27R-SiC, -1.2% biaxial strain parallel to (0001) by MACE-MPA-0 (machine-learned potential) -> volume 10 Å³ per atom [experiment: unstrained SiC (27-layer polytype, R3m): volume 10.34 Å³/atom (diffraction)]
TaTiGeSi₃ in C2, monoclinic, pressure: 4.5 GPa by PET-OMat-S (machine-learned potential) -> volume 14 Å³ per atom
ScGa3O6 in Cm by TPSS -> volume 11 Å³ per atom
SiGe in I-4m2, tetragonal by LAK -> volume 17 Å³ per atom
ErVO4 in I-4m2 by PBEsol -> volume 13 Å³ per atom [experiment: ErVO4 (I41/amd): volume 13.17 Å³/atom (diffraction)]
TiZrHf₂N₄ in Cm, monoclinic by PBE -> volume 11 Å³ per atom
rhombohedral FeLaO₃ in R-3c, rhombohedral, pressure: 6 GPa by PBEsol -> volume 11 Å³ per atom [experiment: FeLaO3 (Pnma) at ambient pressure: volume 12.14 Å³/atom (275 K, diffraction)]
LiSbS₂ in Pmmm, orthorhombic, pressure: 4 GPa by PET-OMat-S (machine-learned potential) -> volume 21 Å³ per atom
InN in F-43m, cubic by SCAN -> volume 16 Å³ per atom [experiment: InN (P63mc): volume 15.39 Å³/atom (diffraction)]
CSiO₄ in P-6m2, hexagonal by SevenNet-0+D3(BJ) (machine-learned potential) -> volume 14 Å³ per atom
NiAgIn in P3m1, -1% uniaxial strain along [1-100] by PBEsol -> volume 16 Å³ per atom
SbTaCl₈ in P2, monoclinic by PBE+D3(BJ) -> volume 29 Å³ per atom